DFT results

| Crystal | Space group | Case | Theory | Remark | Result | experimental value |
|---|---|---|---|---|---|---|
| NaLiP2Se4 | Cm | on the lattice of NaLiAs2Se4 | PBEsol | - | avg. NN distance rNN 2.369 angstrom; average first-shell bond length around the P site 2.454 angstrom | - |
| RuAsN | Pmn21 | - | PBEsol | - | formation energy from the elements 0.00 eV/atom | - |
| Fe7Pt4Ni3 | Pm | - | PBEsol | - | average DOS within approximately ±0.4 eV of the Fermi level 0.773 states/eV per atom; electron spin polarization in an energy window around EF -31.23 %; largest on-site spin moment 2.778 μB | - |
| half-Heusler TaFeSb | F-43m | +1.5% uniaxial strain along [110] | PBE | - | lowest zone-center optical phonon frequency (negative if imaginary) 169.9 cm⁻¹; mean clamped-ion dielectric constant 21.55; orientationally averaged refractive index in the long-wavelength limit 4.642 | - |
| ZrHfO4 | I-4m2 | - | PBE0 | - | calculated smallest direct gap 6.741 eV | - |
| AgCrP2Se6 | - | two-dimensional structure, +1.2% uniaxial strain in its plane, at right angles to a shortest lattice vector | LDA | - | largest on-site spin moment 3.190 μB | - |
| Ge4N4OS | Cm | -1% uniaxial strain along [010] | LDA | - | mh* (harmonic average over directions) 2.277 m_0; energy difference ΔE with respect to the unstrained lattice 0.851 meV/atom; axial stress under uniaxial loading (tensile positive) -1.684 GPa | - |
| CoCuPt | P63/mmc | - | MACE-MPA-0 (machine-learned potential) | - | modulus of rigidity (Hill average) 31.73 GPa; E_Hill 89.84 GPa; elastic modulus C11 248.0 GPa; elastic modulus C12 211.4 GPa; elastic modulus C13 76.02 GPa; elastic modulus C33 375.4 GPa | - |
| NaMnO2 | P-1 | -2.4% biaxial strain in the (001) plane | LDA | - | largest on-site spin moment 3.691 μB | unstrained NaMnO2 (P-1): ordered moment = 2.92 μB (for Mn, neutron powder diffraction) |
| Ba2SnTiO6 | P4/mmm | +0.5% biaxial strain in the (110) plane | PBE | - | strain perpendicular to the (110) plane -0.285 % | - |
| MnCoNi2 | C2/m | - | LAK | doubtful: it includes the strain energy of another functional's geometry | formation energy from the elements 0.26 eV/atom | - |
| alpha-elemental iron | - | - | PBEsol | - | bulk modulus B 229 GPa | bulk modulus = 169.8 GPa (293 K, soft iron) |
| hexagonal La2O3 | P-3m1 | +1% uniaxial strain along [0001] | HSE06@PBE | - | calculated smallest direct gap 5.901 eV | La2O3 (C-form, Ia-3): optical gap = 5.6 eV (film, onset of strong absorption, UV absorption edge) |
| Pb2SbVO6 | Pmm2 | - | PBE | - | magnetization M 0.04 μB per atom | - |
| HfTiO4 (hafnium titanate) | Cm | - | PBEsol | doubtful: it includes the strain energy of another functional's geometry | energy relative to the C2/m ordering with 25% unlike pairs -7.996 meV/atom | - |
| TiMo | R-3m | at 6 GPa | PBEsol | - | average DOS within approximately ±0.2 eV of the Fermi level 1.223 states/eV per atom; ⟨vF⟩ 4.378 10⁵ m/s | - |
| rutile-type magnesium difluoride | - | started as Pnnm | PET-MAD-S 1.6 (machine-learned potential) | - | energy relative to the rutile phase 0.000 meV/atom | - |
| Cd2MgS3 | P3m1 | +2.4% biaxial strain in the (0001) plane | GLLB-SC | - | electron effective mass m* 0.21 m_0 | - |
| HfSnNO | R3m | - | PBEsol | - | crystallographic density Dx 8.680 g cm⁻³; avg. NN distance rNN 2.259 angstrom; a-axis length 3.204 angstrom; lattice parameter c 21.12 angstrom; mean Sn-site bond distance (CN = 6) 2.934 angstrom | - |
| ZnSiN2 (zinc silicon nitride) | P21/c | -1.5% biaxial strain in the (001) plane, other dimensions held | LDA | - | energy difference ΔE with respect to the unstrained lattice 6.727 meV/atom; mean in-plane normal stress in the tension-positive convention -7.028 GPa | - |
| Mn6IrPd | P-6m2 | -0.8% uniaxial strain along [0001] | PBE | - | a-axis length 5.207 angstrom; lattice parameter c 3.997 angstrom; crystallographic density Dx 11.12 g cm⁻³; avg. NN distance rNN 2.428 angstrom; d_min(Ir–first shell) 2.580 angstrom; longest center-to-vertex distance in the Ir coordination polyhedron 2.607 angstrom | - |
| SiGe | R3m | - | PBEsol | - | calculated smallest direct gap 0.636 eV | - |
| Ca3PCl3 | Pm-3m | +1.2% shear strain between [110] and [001] | PET-OMAD-S+D3(BJ) (machine-learned potential) | - | energy difference ΔE with respect to the unstrained lattice 0.242 meV/atom; shear stress component 0.267 GPa | - |
| Ca2AgPb | Amm2 | - | revPBE+D3(BJ) | - | calculated VBM–CBM gap 0.00 eV | - |
| K3NaCr2O8 | P-3m1 | - | revPBE | - | calculated smallest direct gap 2.949 eV | - |
| La4P2S3 | P-6m2 | - | MACE-MPA-0 (machine-learned potential) | - | formation energy from the elements -1.62 eV/atom | - |
| V4S3Se3Te2 | Pm | - | PBE+D3(BJ) | - | mean V-site bond distance (CN = 6) 2.482 angstrom | - |
| Cu4Al3 | C2/m | +2% biaxial strain in the (001) plane, other dimensions held | PBEsol | - | average DOS within approximately ±0.2 eV of the Fermi level 0.273 states/eV per atom; energy difference ΔE with respect to the unstrained lattice 8.291 meV/atom; mean in-plane normal stress in the tension-positive convention 5.197 GPa | - |
| LaLuTa2O8 | P2 | - | PBE | - | average volume per atom 13.2 Å3/atom | - |
| PbGeSiO6 | P2 | - | SCAN | - | electron effective mass m* 0.66 m_0 | - |
| hcp cobalt metal | - | -4.5% biaxial strain in the (0001) plane | PBE | without LO-TO splitting | top zone-centre optical mode 233 cm⁻¹ | - |
| InGaAl2O6 | Cm | +1.5% biaxial strain in the (010) plane | PBEsol | - | mh* (harmonic average over directions) 3.402 m_0; energy difference ΔE with respect to the unstrained lattice 4.521 meV/atom; mean in-plane normal stress in the tension-positive convention 4.815 GPa | - |